Simulation summary

crystal, space group, system, functional, remark, ω_max(Γ) [cm^-1], measured
orthorhombic PNbO4, Cmmm, -, SevenNet-l3i5 (machine-learned potential), without LO-TO splitting, 758, -
Ba2HfO4, I4/mmm, "-3% uniaxial strain along [001], other dimensions held", PET-OMat-S (machine-learned potential), without LO-TO splitting, 577, -
trigonal Ge5Si3, P3m1, "uniaxial ε_[0001] = -3.6%, ε⊥ = 0", PET-OMat-S (machine-learned potential), without LO-TO splitting, 473, -
hexagonal MoSeTe, P-6m2, -, PBE+D3(BJ), without LO-TO splitting, 336, -
trigonal AuBiTe2, P3m1, -, PET-OMAD-S (machine-learned potential), without LO-TO splitting, 131, -
tetragonal ZrTaAl2, P4/mmm, -, PET-OMAD-S (machine-learned potential), without LO-TO splitting, 307, -
NiCl2 (nickel chloride), -, "2D sheet, biaxially strained in plane by +1.2%", PBE+U, without LO-TO splitting, 279, -
cubic cesium lead iodide, -, at 2 GPa, PBE+D3(BJ), without LO-TO splitting, 108, -
monoclinic SnCSi2O8, C2, -, MACE-MPA-0 (machine-learned potential), without LO-TO splitting, 1108, -
MgZnSSe, P3m1, -, GGA-PBEsol, without LO-TO splitting, 346, -
AlSb, F-43m, -, r²SCAN, without LO-TO splitting, 315, highest zone-centre phonon = 319 cm⁻¹ (infrared reststrahlen reflectivity)
calcite-type aluminum orthoborate, R-3c, under biaxial strain of +3% in the (0001) plane, r²SCAN, without LO-TO splitting, 1199, -